First-principles data

Ga2B2As2PSb [P2] by r2SCAN meta-GGA -> density 5.185 g cm⁻³, avg. NN distance r_NN 2.201 Å, a-axis length 5.221 Å, unit cell dimension b 5.430 Å, lattice constant c 5.238 Å, conventional unit-cell parameter β 90.71 degrees
Ta5W4 [P-3m1] by HSE06 hybrid DFT -> enthalpy of formation -0.10 eV/atom
VScB₄ [P6/mmm] by r2SCAN meta-GGA -> D(E) averaged from about 0.2 eV below to about 0.2 eV above E_F 0.197 states/eV per atom, Voigt–Reuss–Hill shear modulus 245.4 GPa, E_Hill 548.7 GPa, C11 623.4 GPa, C12 59.80 GPa, C13 91.69 GPa
Ti4TaIr3 [I4/mmm] by OFR2 (remark: doubtful: it includes the strain energy of another functional's geometry) -> enthalpy of formation -0.74 eV/atom
AlW₂Zr₃C₂ [P3m1] by HSE06 hybrid DFT (remark: doubtful: it includes the strain energy of another functional's geometry) -> enthalpy of formation -0.26 eV/atom
AuRb₂Cl [R3̄m] by DFT (PBEsol) -> incompressibility 14 GPa
Cu₂LuLaO₂S₂ [P4mm] by HISS -> calculated electronic band gap 2.98 eV
W2CoPt [Pmm2] by r2SCAN+rVV10 -> calculated electronic band gap 0.00 eV
PtNiMnSc [F4̄3m] by r2SCAN meta-GGA (remark: without LO-TO splitting) -> highest phonon wavenumber at q = 0 (without LO–TO splitting) 255 cm-1
AgCoB [P4/nmm] by r2SCAN meta-GGA -> density 8.652 g cm⁻³, avg. NN distance r_NN 2.111 Å, a-axis length 3.596 Å, lattice constant c 5.273 Å, Ag-site bond length averaged over the 14 nearest neighbours 2.769 Å
Pd₂SrAs₂ [Fmmm] by r2SCAN meta-GGA -> D(E) averaged from about 0.4 eV below to about 0.4 eV above E_F 0.411 states/eV per atom, Voigt–Reuss–Hill shear modulus 37.36 GPa, E_Hill 98.40 GPa, isotropic Poisson ratio (VRH) 0.317, isotropic aggregate V_P 4.308 km/s, shear sound speed (polycrystalline) 2.231 km/s
KRb₂At₃ [P3̄m1] by DFT (PBEsol) (remark: without LO-TO splitting) -> highest phonon wavenumber at q = 0 (without LO–TO splitting) 110 cm-1
ordered Hg₀.₂₅Zn₀.₇₅S [P3m1] by DD-RSH-CAM -> calculated electronic band gap 2.40 eV
ordered Ta₀.₅Nb₀.₅C [P6̄] by PET-MAD-S 1.6 (machine-learned potential) -> incompressibility 261 GPa
Cu₈Rh [I4/mmm] by MACE-MPA-0 (machine-learned potential) (remark: without LO-TO splitting) -> highest phonon wavenumber at q = 0 (without LO–TO splitting) 214 cm-1
ordered BeZn₀.₅Cd₁.₅Te₃ [P1] by DFT (PBEsol) -> hole effective mass (harmonic mean over directions) 0.266 m_e, Voigt–Reuss–Hill shear modulus 21.71 GPa, E_Hill 56.59 GPa, ω_max(Γ) of the simulation cell 454.8 cm-1, energy relative to the composition-weighted average of BeCd₂Te₃ and BeZn₂Te₃ in their Cc forms 3.692 meV/atom, isotropic Poisson ratio (VRH) 0.303
indium phosphide [Cmc2₁] by DFT (PBEsol) -> incompressibility 67 GPa [expt.: InP (zincblende, F-43m): bulk modulus 71.1 GPa (single crystal, 300 K, from measured elastic constants, ultrasonic wave velocities)]
GaIn₅P₅As [P3m1], -2% equibiaxial strain in (112̄0) by PET-OMat-S (machine-learned potential) (remark: without LO-TO splitting) -> highest phonon wavenumber at q = 0 (without LO–TO splitting) 352 cm-1
ordered Hf₀.₂₅Zr₀.₂₅Ti₀.₅S₂ [P3m1] by r2SCAN+rVV10 -> average volume per atom 21.0 Å³/atom
ordered Sc₀.₂₅In₀.₇₅N [P4̄3m] by HSE06 hybrid DFT (remark: without LO-TO splitting) -> highest phonon wavenumber at q = 0 (without LO–TO splitting) 629 cm-1
Al₅GaAs₆ [P3m1] by r2SCAN meta-GGA -> minimum optical phonon frequency ω_min at the Γ point (imaginary modes negative) 45.20 cm-1, lattice thermal conductivity (κ_xx + κ_yy + κ_zz)/3 at 300 K 52.43 W m⁻¹ K⁻¹, κ_ph(300 K) perpendicular to the c axis 60.21 W m⁻¹ K⁻¹, average lattice thermal conductivity of the isotopically pure crystal at 300 K 52.83 W m⁻¹ K⁻¹
Pd₈Co [I4/mmm] by vdW-DF2 -> D(E) averaged from about 0.2 eV below to about 0.2 eV above E_F 1.470 states/eV per atom, spin polarization around the Fermi energy -45.42 %, highest spin magnetic moment among all atomic sites 2.150 μ_B
ordered KGa₀.₅Al₀.₅O₂ [P2/m] by HSE06 hybrid DFT -> minimum optical phonon frequency ω_min at the Γ point (imaginary modes negative) 128.7 cm-1
ordered In₀.₅Al₀.₅MoO₄ [P3̄m1] by HSE06 hybrid DFT -> calculated smallest direct gap 4.188 eV
PbZn₂AuCa [I4mm] by MACE-MPA-0 (machine-learned potential) -> enthalpy of formation -0.33 eV/atom
SnC [Imm2], on the lattice of GeC by PET-MAD-S 1.6 (machine-learned potential) (remark: without LO-TO splitting) -> highest phonon wavenumber at q = 0 (without LO–TO splitting) 1337 cm-1
antimonselite (antimony triselenide) by rVV10 (remark: without LO-TO splitting) -> highest phonon wavenumber at q = 0 (without LO–TO splitting) 206 cm-1 [expt.: highest zone-centre phonon 213 cm⁻¹ (at 300 K, by Raman spectroscopy, on a single crystal)]
CdHg3Te4 [R3m], at 2 GPa by r2SCAN meta-GGA -> volume change -4.349 %
BaInAu2Zn [I-4m2] by MACE-MPA-0 (machine-learned potential) -> enthalpy of formation -0.52 eV/atom
FeRh3Al2 [P4/mmm] by r2SCAN meta-GGA -> net magnetic moment μ 0.73 μ_B/atom
Hg2MgZn3S6 [Cm], +4.5% shear strain between [001] and [010] by r2SCAN meta-GGA (remark: without LO-TO splitting) -> highest phonon wavenumber at q = 0 (without LO–TO splitting) 361 cm-1
GaSc₂Y₂N₅ [Immm] by HSE06 hybrid DFT -> average volume per atom 12.4 Å³/atom